Computed values

| Crystal | Symmetry | Method | Result | observed |
|---|---|---|---|---|
| BaAg3Ga | No. 74 | r²SCAN | absorption cross section per particle volume (C_abs/V) for a small sphere immersed in water, 400 to 700 nm 27 μm²/μm³; absorption cross section per particle volume (C_abs/V) for a small sphere immersed in water, 700 to 1350 nm 6.4 μm²/μm³ | - |
| K2NaGaP2 | Ibam | r²SCAN+rVV10 | B/G 1.61; compressional wave velocity 4.50 km s⁻¹; transverse speed of sound 2.62 km s⁻¹; average sound velocity 2.91 km s⁻¹; Θ_D 296 K; lower limit of lattice thermal conductivity 0.64 W/mK | - |
| TbB4 | P4/mbm | r²SCAN | B_0 186 GPa | bulk modulus = 176.1 GPa (powder, 295 K, diamond-cell XRD to 10 GPa) |
| RhIr | No. 141 | r²SCAN | Drude plasma frequency 8.62 eV; rms electron group velocity at E_F 6.19 ×10⁵ m/s; bulk resistivity × electron mean free path 4.37 ×10⁻¹⁶ Ω m²; lowest Drude plasma frequency 7.92 eV; largest intraband plasma frequency 8.95 eV; ρλ product along the best axis 4.14 ×10⁻¹⁶ Ω m² | - |
| SrTaTeO6 | No. 163 | r²SCAN | volume per atom 15 Å^3/atom | - |
| RbCeCuBr6 | P-1 | r²SCAN+rVV10 | minimum Cu–Br interatomic distance 2.50 Å; minimum Ce–Br interatomic distance 2.76 Å; minimum Rb–Br interatomic distance 3.37 Å | - |
| AgMnScBr6 | No. 163 | r²SCAN+U+rVV10 | minimum Sc–Br interatomic distance 2.65 Å; minimum Mn–Br interatomic distance 2.68 Å; minimum Ag–Br interatomic distance 2.86 Å | - |
| VPd6Ga | No. 123 | r²SCAN | first-neighbor distance r(Pd–Pd) 2.73 Å; minimum V–Pd interatomic distance 2.73 Å; minimum Pd–Ga interatomic distance 2.74 Å | - |
| (NH4)2VOF4·H2O | P21/c | r²SCAN+U+rVV10 | formation enthalpy -1.4 eV/atom | - |
| Ba3CuSb2O9 | No. 12 | r²SCAN+U | volume per atom 14 Å^3/atom | - |
| Mn3C2 | No. 62 | r²SCAN | formation enthalpy 0.0 eV/atom | - |
| Y3MnC3 | No. 63 | r²SCAN | max. atomic-sphere spin moment m_s 0.88 μ_B | - |